Calculations on cubic silver tantalate with DFT-r2SCAN yield a volume of 12.4 Å³ per atom. In the lab, AgTaO3 (R3c) shows a volume of 12.10 Å³/atom (diffraction).
With PET-OMAD-S (machine-learned potential), we obtain for TaNb5P6 in Pmm2 (remark: without LO-TO splitting) a highest zone-center phonon frequency of 388 cm⁻¹.
Calculations on Li₂FeCuO₄ in I4̄m2, No. 119 (uniaxially strained by -0.5% along [001]) with DFT-PBEsol yield a lattice constant a of 4.037 Å, a lattice constant c of 8.242 Å, a density of 4.878 g/cm³, a mean distance to the nearest neighbour of 1.941 Å, a shortest distance from Fe to its first shell of neighbours of 1.834 Å and a longest distance from Fe to its first shell of neighbours of 2.019 Å.
Calculations on VTaSe₄ in P6̄m2, No. 187 (-1.6% (0001) biaxial strain) with PBE+D3(BJ) yield a lattice constant a of 3.321 Å, a lattice constant c of 12.18 Å, a density of 7.820 g/cm³, a mean distance to the nearest neighbour of 2.528 Å, a shortest distance from Se to its first shell of neighbours of 2.483 Å and a longest distance from Se to its first shell of neighbours of 2.574 Å.
With DFT-PBE, we obtain for HoCoCrSi₂ in Ibam, No. 72 a lattice constant a of 9.868 Å, a lattice constant b of 11.04 Å and a lattice constant c of 5.571 Å.
With DFT (LDA), we obtain for CaC2-type lutetium dicarbide a density of states within about 0.2 eV of the Fermi level of 0.227 states/eV per atom and a mean Fermi velocity of 10.24 10⁵ m/s.
With DFT-PBE, we obtain for HfMn₆Ge₆ in P6/mmm, No. 191 a lattice constant a of 5.112 Å and a lattice constant c of 8.125 Å.
With DFT-PBEsol, we obtain for Ag₂CdGeSe₄ in C2, No. 5 a volume of 25.7 Å³ per atom.
With PET-MAD-S 1.6 (machine-learned potential), we obtain for PbMgS₂ in R3̄m, No. 166 a bulk modulus of 64 GPa.
Calculations on TiO2 in P6222 (+3% shear strain between [1-100] and [11-20]) with DFT-PBEsol yield an energy relative to the unstrained cell of 1.066 meV/atom and a shear stress of 0.584 GPa.
Calculations on FePd in R-3m with DFT-r2SCAN yield a density of states within about 0.2 eV of the Fermi level of 0.875 states/eV per atom, a mean Fermi velocity of 3.877 10⁵ m/s, a spin polarisation near the Fermi level of -69.15 % and a largest spin moment on one atom of 3.179 μB. In experiments on FePd (CuAuI type, P4/mmm), the ordered moment is 2.85 μB (for Fe).
With DFT-r2SCAN, we obtain for NbMoAl₆ in Cmmm, No. 65 a bulk modulus of 144 GPa.